{"compound": "LiCa2AgCl6", "space_group": "R3", "system": "at 1 GPa", "method": "HSE", "theoretical direct gap Eg,dir [eV]": 5.348, "median optical transition energy [eV]": 10.88}
{"compound": "tellurium", "space_group": "P3121", "method": "HSE", "theoretical direct gap Eg,dir [eV]": 1.060, "experiment": "band gap 0.33 eV"}
{"compound": "zinc telluride", "system": "+1.2% shear strain between [110] and [001]", "method": "r²SCAN", "theoretical direct gap Eg,dir [eV]": 1.748, "experiment": "unstrained ZnTe (F-43m): band gap 2.2 eV (approximate)"}
{"compound": "CaPbC2O6", "space_group": "R-3", "method": "PBE0-1/3", "theoretical direct gap Eg,dir [eV]": 7.284, "median optical transition energy [eV]": 11.40}
{"compound": "PbSn2Se2Te", "space_group": "P3m1", "method": "B1WC", "remark": "doubtful: the cell may not be fully relaxed", "theoretical direct gap Eg,dir [eV]": 0.387}
{"compound": "ZnCdSeTe", "space_group": "P3m1", "method": "WC", "theoretical direct gap Eg,dir [eV]": 0.626}
{"compound": "Ba2Ge2AsP3", "space_group": "C2", "method": "HSE", "theoretical direct gap Eg,dir [eV]": 1.441}
{"compound": "monoclinic copper germanium sulfide", "method": "B3LYP", "theoretical direct gap Eg,dir [eV]": 1.673, "experiment": "band gap 1.65 eV (powder, 295 K, quantum-efficiency edge)"}
{"compound": "SnSiO4", "space_group": "F-43m", "method": "HSE", "theoretical direct gap Eg,dir [eV]": 4.982}
{"compound": "Al2PAs", "space_group": "R3m", "system": "-2.4% biaxial strain in the (10-10) plane, other dimensions held", "method": "HSE", "theoretical direct gap Eg,dir [eV]": 2.836, "strain energy per atom [meV/atom]": 20.13, "mean in-plane stress σ∥ (positive = tensile) [GPa]": -5.452}
{"compound": "SrGaSiH", "space_group": "P3m1", "system": "+2.4% biaxial strain in the (10-10) plane", "method": "evGW0@r2SCAN", "theoretical direct gap Eg,dir [eV]": 1.688}
{"compound": "RbCd4P2Sb", "space_group": "R-3m", "method": "r2SCAN+rVV10", "remark": "doubtful: the gap is so narrow that the bands may be crossed or inverted", "theoretical direct gap Eg,dir [eV]": 0.048}
{"compound": "C4H6Cl10Ge4", "space_group": "P-1", "method": "HSE06+D3", "theoretical direct gap Eg,dir [eV]": 5.407}
{"compound": "RuAsS", "space_group": "P21", "method": "r²SCAN", "theoretical direct gap Eg,dir [eV]": 1.470}
{"compound": "CsKGe2P2", "space_group": "P3m1", "method": "SCAN0", "theoretical direct gap Eg,dir [eV]": 1.941, "median optical transition energy [eV]": 5.270}
{"compound": "Cd4SiGe3N8", "space_group": "P-4", "method": "r²SCAN", "theoretical direct gap Eg,dir [eV]": 1.617}
{"compound": "Sn3Si3N8", "space_group": "C2", "method": "evGW@r2SCAN", "theoretical direct gap Eg,dir [eV]": 3.328}
{"compound": "GeS2", "space_group": "P21/c", "method": "evGW@r2SCAN", "theoretical direct gap Eg,dir [eV]": 4.166}
{"compound": "GaB2N2P", "space_group": "Fmm2", "method": "HSE", "theoretical direct gap Eg,dir [eV]": 2.324}
{"compound": "chromium dinitride", "space_group": "P63/mmc", "method": "HSE", "theoretical direct gap Eg,dir [eV]": 0.788}
{"compound": "rubidium calcium hydride", "space_group": "Pm-3m", "method": "GW (G0W0@PBE)", "theoretical direct gap Eg,dir [eV]": 5.848}
{"compound": "Sc2GaAlN4", "space_group": "I-4", "system": "-3% uniaxial strain along [110]", "method": "GGA-PBEsol", "theoretical direct gap Eg,dir [eV]": 2.711}
{"compound": "C8H6BrN3O2", "space_group": "P-1", "system": "-2.4% biaxial strain in the (001) plane", "method": "HSE06+D3(BJ)", "theoretical direct gap Eg,dir [eV]": 4.063}
{"compound": "MgZnSe2", "space_group": "R3m", "system": "+2.4% biaxial strain in the (10-10) plane", "method": "sX-LDA", "theoretical direct gap Eg,dir [eV]": 2.206}
{"compound": "InSeBr", "space_group": "P3m1", "method": "r2SCAN+D3(BJ)", "theoretical direct gap Eg,dir [eV]": 2.169}
{"compound": "K3MgZn2As3O12", "space_group": "C2", "method": "PBEsol0", "theoretical direct gap Eg,dir [eV]": 5.912}
{"compound": "In2Ga2P3As", "space_group": "R3m", "method": "GGA-PBEsol", "theoretical direct gap Eg,dir [eV]": 0.459}
{"compound": "YLuAl2O6", "space_group": "P-3m1", "system": "+2% uniaxial strain along [1-100]", "method": "GGA-PBEsol", "theoretical direct gap Eg,dir [eV]": 3.803}
{"compound": "BiAs2InSe2Te4", "space_group": "Pm", "method": "mTASK", "theoretical direct gap Eg,dir [eV]": 0.597}
{"compound": "RbK4CuAs2", "space_group": "R-3m", "method": "r²SCAN", "theoretical direct gap Eg,dir [eV]": 1.361}
{"compound": "GeSiC", "space_group": "I-4m2", "system": "+3% biaxial strain in the (001) plane, other dimensions held", "method": "HSE", "theoretical direct gap Eg,dir [eV]": 0.664}
{"compound": "tin monoxide", "space_group": "Pmn21", "system": "-0.5% biaxial strain in the (100) plane", "method": "RS-DDH", "theoretical direct gap Eg,dir [eV]": 2.822, "experiment": "unstrained SnO (P4/nmm): smallest direct gap 2.27 eV"}